Simulation summary

Compound; Space group; System; Method; Result; experimental value
GeSb2Se4; I-4m2; pressurized to 6 GPa; DFT-PBEsol; "lattice constant a 5.504 Å; lattice constant c 10.77 Å; density 6.434 g/cm³; mean distance to the nearest neighbour 2.702 Å; shortest distance from Ge to its first shell of neighbours 2.633 Å; longest distance from Ge to its first shell of neighbours 2.755 Å"; -
ThFe2; Fd-3m; no spin; DFT-PBEsol; "lattice constant a 7.153 Å; density 12.48 g/cm³; mean distance to the nearest neighbour 2.674 Å"; -
TiSn3S8; Pm; -; rev-vdW-DF2; "lattice constant a 6.340 Å; lattice constant b 3.614 Å; lattice constant c 11.62 Å; density 4.118 g/cm³; mean distance to the nearest neighbour 2.529 Å; β of the conventional cell 90.53 °"; -
WZ GaAs; -; -; DFT-PBEsol; "lattice constant a 4.011 Å; lattice constant c 6.607 Å; density 5.219 g/cm³; mean distance to the nearest neighbour 2.461 Å; shortest distance from As to its first shell of neighbours 2.461 Å; longest distance from As to its first shell of neighbours 2.471 Å"; "a = 3.989, c = 6.564 Å (powder); GaAs (zincblende, F-43m): density = 5.316 g/cm³ (300 K)"
Ga5P2As3; Imm2; +1% uniaxial deformation along [010]; DFT-PBEsol; "lattice constant a 3.941 Å; lattice constant b 19.89 Å; lattice constant c 5.539 Å; density 4.861 g/cm³; mean distance to the nearest neighbour 2.389 Å; shortest distance from Ga to its first shell of neighbours 2.364 Å"; -
Sn3Ge7; R3m; +0.75% biaxial strain in the (0001) plane; DFT-PBE; "lattice constant a 4.284 Å; lattice constant c 52.74 Å; density 5.137 g/cm³; mean distance to the nearest neighbour 2.579 Å; shortest distance from Sn to its first shell of neighbours 2.649 Å; longest distance from Sn to its first shell of neighbours 2.789 Å"; -
In3AlN4; C2/m; -; DFT-PBEsol; "lattice constant a 10.11 Å; lattice constant b 4.549 Å; lattice constant c 9.025 Å; density 7.658 g/cm³; mean distance to the nearest neighbour 2.158 Å; β of the conventional cell 116.8 °"; -
RuCo2NiSi8; C2/m; under biaxial strain of -1% in the (010) plane; DFT-PBE; "lattice constant a 12.73 Å; lattice constant b 3.864 Å; lattice constant c 6.616 Å; density 5.202 g/cm³; mean distance to the nearest neighbour 2.316 Å; shortest distance from Ru to its first shell of neighbours 2.410 Å"; -
Mg4ZnO5; R-3m; under biaxial strain of +3% in the (10-10) plane; DFT-PBE; "lattice constant a 3.010 Å; lattice constant c 38.05 Å; density 3.964 g/cm³; mean distance to the nearest neighbour 2.111 Å; shortest distance from Zn to its first shell of neighbours 2.101 Å; longest distance from Zn to its first shell of neighbours 2.247 Å"; -
ZrSi2O6; C222; pressurized to 2 GPa; DFT-PBEsol; "lattice constant a 5.157 Å; lattice constant b 9.829 Å; lattice constant c 5.983 Å; density 2.666 g/cm³; mean distance to the nearest neighbour 1.653 Å; shortest distance from Zr to its first shell of neighbours 1.940 Å"; -
Ti2Ni2GeSi3; Pm; +2% biaxial strain in the (001) plane; DFT-PBE; "lattice constant a 6.029 Å; lattice constant b 2.963 Å; lattice constant c 6.462 Å; density 5.324 g/cm³; mean distance to the nearest neighbour 2.433 Å; shortest distance from Ti to its first shell of neighbours 2.591 Å"; -
Al8C3Sn3; C2/m; -; DFT-PBEsol; "lattice constant a 21.89 Å; lattice constant b 3.258 Å; lattice constant c 7.129 Å; density 4.163 g/cm³; mean distance to the nearest neighbour 2.151 Å; β of the conventional cell 107.5 °"; -